DFT results

At the DFT (PBEsol) level, Rb₂AgInCl₆ double perovskite shows a volume of 27.3 Å³/atom. At the DFT (PBE) level, SnGeF4 (C2221) shows a volume of 19.3 Å³/atom. At the SevenNet-l3i5+D3(BJ) (machine-learned potential) level, ordered Sn₀.₅Ge₀.₅Bi₂Te₄ (Cm, #8) shows a volume of 32.3 Å³/atom. According to DFT (PBE), PbSrSn₂O₆ (P4/mmm, #123) has a volume of 14.0 Å³/atom. At the SevenNet-l3i5 (machine-learned potential) level, rutile SnO2 (P42/mnm) shows a volume of 12.6 Å³/atom. As measured, SnO2 (P42/mnm) has a volume of 11.92 Å³/atom (diffraction). According to AM05, Bi₄SeS₃I₄ (Pm, #6) (remark: doubtful: it relaxed to a cell whose proportions differ from the given one's by over 8%) has a volume of 34.1 Å³/atom. According to DFT (PBEsol), magnesium chromate(VI) (I4₁/amd, #141) has a volume of 11.2 Å³/atom. Measurements on MgCrO4 (Cmcm) find a volume of 11.78 Å³/atom (diffraction). At the DFT (PBE) level, ScGaO₃ (C2/m, #12) shows a volume of 12.2 Å³/atom.